* rhombohedral Ti<sub>2</sub>PTe<sub>2</sub> (R-3m, #166): DFT-r2SCAN crystal density 5.52 g/cc, E<sub>hull</sub> (compound itself excluded from the hull) -9 meV atom⁻¹, cohesive energy 4.49 eV atom⁻¹, density of states at the Fermi level 0.39 per eV per atom
* tetragonal Th<sub>2</sub>Ni<sub>2</sub>SnBi (P-4m2, #115): linear response in PBEsol dimensionless e-ph coupling constant 0.43
* trigonal magnesium fluoride (P-31m, #162): DFT-r2SCAN frequency shift per unit pressure of the highest Gamma-point phonon 6.78 cm⁻¹ per GPa, Grüneisen parameter γ of the highest Γ-point mode 1.42, ∂ω/∂P (highest-energy Raman-active phonon) 6.78 cm⁻¹ per GPa, min. mode Gruneisen parameter at Γ (wavenumbers over 50 cm⁻¹) -1.04, bulk modulus B under hydrostatic conditions 100 GPa, highest Γ-point phonon frequency without LO–TO splitting 475 cm^-1 [experiment: MgF2 (P42/mnm): highest zone-centre phonon 515 cm⁻¹ (polarized Raman scattering at room temperature)]
* RbVMoO6 (Pnma): DFT-r2SCAN crystal density 3.98 g/cc, E<sub>hull</sub> (compound itself excluded from the hull) 19 meV atom⁻¹, cohesive energy 5.46 eV atom⁻¹
* cubic cesium hexafluorosilicate (Fm-3m, #225): HSE06, of the electrons alone, at long wavelengths optical anisotropy Δn 0.000, optical refractive index 1.380 [experiment: refractive index 1.38 (at 589.3 nm)]
* K2AsP2 (Fmmm): r2SCAN+rVV10 crystal density 2.47 g/cc, E<sub>hull</sub> (compound itself excluded from the hull) 15 meV atom⁻¹, cohesive energy 2.94 eV atom⁻¹
* Ti3Nb3HgIn (R3): derived from ABINIT (r2SCAN) and from Eliashberg theory (on PBEsol's linear response) μ₀H_c(0 K) 311 mT
* Ca3Cu2Al2As4 (R-3m), temperature: 300: Boltzmann equation in PET-MAD, on a structure that the potential relaxed and DFT didn't average phonon thermal conductivity at 300 K from Boltzmann transport with an ML potential 5.46 W/(m·K), mean lattice contribution to the thermal conductivity at 300 K with all elements monoisotopic (Boltzmann equation, machine-learnt potential) 5.51 W/(m·K), MLIP-BTE average phonon linewidth normalized by frequency at 300 K 1.2 %, wave-like tunneling fraction of κ<sub>L</sub> at 300 K from the Boltzmann transport equation with a machine learning potential 4 %, relative contribution of four-phonon processes to the scattering of heat-carrying modes at 300 K, from the Boltzmann transport equation with a machine-learned potential 7 %, phonon mean-free-path at a normalised accumulated thermal conductivity of 0.5 at 300 K (Peierls–Boltzmann equation, ML interatomic potential) 25.0 nm
* monoclinic K<sub>3</sub>GaO<sub>3</sub> (C2/m, #12): DFT-r2SCAN formation energy per atom -1.78 eV atom⁻¹
* cubic ZnBe<sub>3</sub>Te<sub>4</sub> (P-43m, #215): DFT-r2SCAN electron effective mass m* 0.34 mₑ
* TlSr2BiS4 (P2/c): r2SCAN+rVV10 crystal density 5.51 g/cc, cohesive energy 4.12 eV atom⁻¹
* NbCrP (Pnma): DFT-r2SCAN magnetization M 0.62 μB/atom
* cubic Li<sub>3</sub>Pd (Fm-3m, #225): DFT-r2SCAN formation energy per atom -0.26 eV atom⁻¹
* rhombohedral InSb<sub>2</sub>Te (R-3m, #166): DFT-PBE crystal density 6.69 g/cc, E<sub>hull</sub> (compound itself excluded from the hull) 222 meV atom⁻¹, cohesive energy 2.48 eV atom⁻¹, density of states at the Fermi level 0.59 per eV per atom
* rhombohedral CaGa<sub>2</sub>As<sub>2</sub> (R-3m, #166): DFT-r2SCAN formation energy per atom -0.78 eV atom⁻¹
* LiScS2 (R-3m): DFT-HSE06 theoretical direct band gap 3.64 eV, crystal density 2.71 g/cc, E<sub>hull</sub> (compound itself excluded from the hull) -79 meV atom⁻¹
* LiRh2P (Fm-3m): DFT-r2SCAN magnetization M 0.00 μB/atom
* chalcopyrite cadmium germanium arsenide: DFT-r2SCAN crystal density 5.50 g/cc, E<sub>hull</sub> (compound itself excluded from the hull) -22 meV atom⁻¹, cohesive energy 2.82 eV atom⁻¹ [experiment: density 5.6 g/cm³ (crystalline state)]
* CsRbSnClF₃ (Pnma): r2SCAN+rVV10 theoretical energy gap 2.93 eV
* tetragonal hafnium silicon telluride (P4/nmm, #129), wavelength: 633, thickness: 10: PBEsol, for the best-conducting or the mean polarisation (remark: above a zero of ε1 at 1.27 eV that is too damped to count) lowest plasmon resonance energy (max-conductivity or avg. polarization) 18.12 eV
* orthorhombic CsZnAlS<sub>3</sub> (Amm2, #38): DFT-r2SCAN theoretical energy gap 3.47 eV
* β-silver iodate: r2SCAN+D4 magnetization M 0.00 μB/atom
* tetragonal LaCuAl<sub>3</sub> (I4mm, #107): r2SCAN+rVV10 magnetization M 0.00 μB/atom
* tetragonal PtB<sub>2</sub>S<sub>4</sub> (I4/m, #87): DFT-r2SCAN crystal density 4.93 g/cc, E<sub>hull</sub> (compound itself excluded from the hull) 26 meV atom⁻¹, cohesive energy 4.75 eV atom⁻¹
* rhombohedral potassium hexafluoroaurate (R-3, #148): DFT-r2SCAN volume 14.6 Å³/atom [experiment: KAuF6 (R-3m): volume 14.83 Å³/atom (diffraction)]
* tetragonal BaSnGeH (P4/nmm, #129): r2SCAN+rVV10 solar absorptivity of a planar surface 51 %, plasmonic figure of merit −ε′/ε″ at 633 nm 0.00, optical reflectivity at a wavelength of 633 nm 39 %
* rhombohedral Dy<sub>3</sub>BiGe<sub>3</sub>S<sub>12</sub> (R3c, #161), compare: mixture: DFT (LDA) (remark: 4f levels left out) V<sub>LDA</sub> 20.46 Å³/atom, LDA formation energy -1.070 eV atom⁻¹
* orthorhombic zinc selenocyanate (P2<sub>1</sub>2<sub>1</sub>2<sub>1</sub>, #19): DFT-r2SCAN volume 22.8 Å³/atom
* trigonal MgHf<sub>2</sub>N<sub>3</sub> (P-3m1, #164): r2SCAN+rVV10 crystal density 10.43 g/cc, E<sub>hull</sub> (compound itself excluded from the hull) 37 meV atom⁻¹, cohesive energy 6.74 eV atom⁻¹, density of states at the Fermi level 0.15 per eV per atom
* cubic Zr<sub>4</sub>Ni<sub>4</sub>Sn<sub>3</sub>Sb (P-43m, #215): isotropic Eliashberg theory in r2SCAN T<sub>c</sub> obtained from the isotropic Eliashberg equations with the r²SCAN functional 0.0 K
* MoSI (F-43m): the Wannier-Mott model (on r2SCAN's masses and permittivity) a<sub>exc</sub> (Wannier-Mott) 6.8 angstrom, excitonic binding energy E<sub>B</sub> from the Mott–Wannier model 0.124 eV
* monoclinic LuAg<sub>2</sub>ScO<sub>4</sub> (P2/m, #10): r2SCAN, of the electrons alone, at long wavelengths optical refractive index 2.266, optical anisotropy Δn 0.077